First-principles data

(0001)-oriented β-magnesium chloride surface
functional: r²SCAN+rVV10
surface formation energy: 0.10 J m⁻²

cubic K₄GeSe₄ [P-43n]
functional: HSE06
calculated electronic band gap: 3.23 eV
measured: K4GeSe4 (cubic): band gap = 2.46 eV

hexagonal ZrReSi [P-62m]
functional: r²SCAN
net magnetization: 0.00 Bohr magnetons per atom

ScAl3O6 [R3]
functional: r²SCAN
net magnetization: 0.00 Bohr magnetons per atom

tetragonal NaNiP [P4/nmm]
functional: r²SCAN+rVV10
ρ_calc: 3.90 g/cm^3
cohesive energy per atom: 3.70 eV/atom
N(EF): 0.60 per eV per atom

orthorhombic CaTm₂S₄ [Imma]
functional: r²SCAN
E_f: -2.41 eV/atom

rhombohedral potassium hexafluoroaurate (KAuF₆) [R-3]
functional: r²SCAN
net magnetization: 0.00 Bohr magnetons per atom

LuSbO4 [Cmmm]
functional: r²SCAN+rVV10
atomic volume: 12.7 Å^3/atom

rhombohedral BeAlBO₄ [R3]
functional: r²SCAN
net magnetization: 0.00 Bohr magnetons per atom

hexagonal NiPdAs [P-62m]
functional: r²SCAN
ρ_calc: 9.64 g/cm^3
E_compound − E_competing phases: 27 meV per atom
cohesive energy per atom: 4.18 eV/atom
N(EF): 0.62 per eV per atom
measured: NiPdAs (majakite): density = 10.42 g/cm³ (X-ray density)

(112)-oriented tetragonal LaPt₂Si₂ surface [P4/nmm]
functional: r²SCAN
surface formation energy: 1.26 J m⁻²

(10-13)-oriented hexagonal BaAuBi surface [P6₃/mmc]
functional: r²SCAN+rVV10
surface formation energy: 0.78 J m⁻²

hexagonal Zr₁₀Sn₃Si₃ [P-62m]
functional: r²SCAN
net magnetization: 0.00 Bohr magnetons per atom

tetragonal LuPt₂Si₂ [I4/mmm]
functional: r²SCAN+rVV10
ρ_calc: 12.47 g/cm^3
E_compound − E_competing phases: 61 meV per atom
cohesive energy per atom: 6.31 eV/atom
N(EF): 0.52 per eV per atom

demicheleite-(Cl) (BiSCl) [Pnma]
functional: DD-RSH-CAM with spin-orbit coupling
calculated electronic band gap: 2.22 eV
measured: band gap = 1.89 eV (experimental value quoted from Springer Materials)

TaAs [P-6m2], (10-10) surface
functional: r²SCAN+rVV10
surface formation energy: 2.67 J m⁻²